Simulation summary

According to PBE0, H4ScNF4 (I4/mcm) has a computed band-gap energy of 8.89 eV.
At the r²SCAN level, Cs2O (Pnnm) shows a cell volume per atom of 32.8 Å^3/atom. Experimentally, Cs2O (R-3m) has a volume of 33.10 Å³/atom (diffraction).
At the PBEsol level, Li4NbAu3O8 (C2/m) shows a computed band-gap energy of 0.00 eV.
According to PBE+U, ordered Cs0.5Rb0.5CrF5 (P21) has an a-axis lattice constant of 5.682 Å, a lattice parameter b of 11.00 Å, a c lattice constant of 7.983 Å and an interaxial angle β in the conventional cell of 90.10 degrees.
According to PBE, titanium tungsten boride (TiWB3) (Cmcm) has a DOS within ~0.2 eV of E_F of 0.375 states/eV per atom.
At the EAM (force field) level, TaW4Ti3 (Cmmm) (remark: without LO-TO splitting) shows an ω_max(Γ) of 272 1/cm.
At the RPBE level, the Hf-V-Rh compound Hf2VRh (P4/mmm) (P4/mmm site ordering, fraction of unlike pairs = 33%) shows a DOS within ~0.4 eV of E_F of 1.054 states/eV per atom.
At the PBEsol level, 27R-SiC (+3.6% [1-100] uniaxial strain) shows a computed band-gap energy of 1.62 eV. As measured, unstrained SiC (4H polytype, P63mc) has a band gap of 3.26 eV.